| Compound | Symmetry | System | Functional | Remark | Result | experiment |
|---|---|---|---|---|---|---|
| orthorhombic WPdSi | Pnma, no. 62 | +1% biaxial strain in the (001) plane | PET-MAD-S 1.6 (machine-learned potential) | doubtful: it relaxed to a cell whose proportions differ from the given one's by over 8% | energy relative to the unstrained structure 2.106 meV per atom; average of the two in-plane principal stresses (tension taken as positive) 2.303 GPa | - |
| CoCuTe4 | P21/c | +3% biaxial strain in the (001) plane | GGA-PBE | - | mean density of states in a window of roughly ±0.4 eV centred on EF 0.433 states/eV per atom | - |
| HfSnS4 | P-3m1 | at 0.5 GPa | PBE+D3(BJ) | - | lattice parameter along the a axis 3.623 Å; c 11.45 Å; density ρ 5.427 g/cc; mean nearest-neighbour distance 2.554 Å; minimum distance from Hf to its nearest neighbors 2.540 Å; longest center-to-vertex distance in the Hf coordination polyhedron 2.540 Å | - |
| rhombohedral ordered ScI₁.₅Br₁.₅ | R3, no. 146 | - | SevenNet-0+D3(BJ) (machine-learned potential) | - | enthalpy of formation -1.8 eV atom⁻¹ | - |
| hexagonal ordered W₀.₅Mo₀.₅Te₂ | P6̄m2, no. 187 | -1% biaxial strain in the (0001) plane | HSE06@PBE | - | calculated VBM–CBM gap 1.1 eV | - |
| cubic Zr₃SnO₈ | Pm3̄m, no. 221 | - | r²SCAN | - | enthalpy of formation -3.1 eV atom⁻¹ | - |
| Te | Pm-3m | - | r2SCAN+D3(BJ) | - | mean density of states in a window of roughly ±0.2 eV centred on EF 0.547 states/eV per atom | - |
| V2S5 | Cmmm | started as P2/m | GGA-PBE | - | enthalpy of formation -0.4 eV atom⁻¹ | - |
| orthorhombic TaVP₂ | Imm2, no. 44 | - | GGA-PBE | - | Fermi velocity averaged over the Fermi surface 2.561 10⁵ m/s | - |
| hexagonal CsMnI₃ | P6₃/mmc, no. 194 | +3% biaxial strain in the (0001) plane, other dimensions held | LDA | - | maximum local spin moment 4.706 μB | unstrained CsMnI3 (P63/mmc): ordered moment 3.7 μB (powder, for Mn, neutron diffraction) |
| tetragonal KLaZr₂O₆ | P4/mmm, no. 123 | at 2.5 GPa | GGA-PBE | - | CBM effective mass 0.57 m0 | - |
| hexagonal Er₈CoGa₃ | P6₃mc, no. 186 | - | GGA-PBE | 4f levels left out | calculated Eg sampled on the k-grid (possibly larger than the full-zone gap, set to 0 when less than 0.1 eV) 0.00 eV | - |
| Sr2HfPbO6 | I4/m | - | PW91 | - | volume per atom 15 Å³/atom | - |
| orthorhombic SrPbHf₂S₆ | Amm2, no. 38 | - | GGA-PBEsol | - | enthalpy of formation -1.5 eV atom⁻¹ | - |
| cubic EuRu₄P₁₂ | Im3̄, no. 204 | - | LDA | without LO-TO splitting | highest Γ-point phonon frequency 437 1/cm | - |
| orthorhombic Ti₃Pt₃Ge₂Si | C222₁, no. 20 | - | GGA-PBEsol | doubtful: it includes the strain energy of another functional's geometry | total energy with respect to the I4̄m2-ordered phase -1.278 meV per atom | - |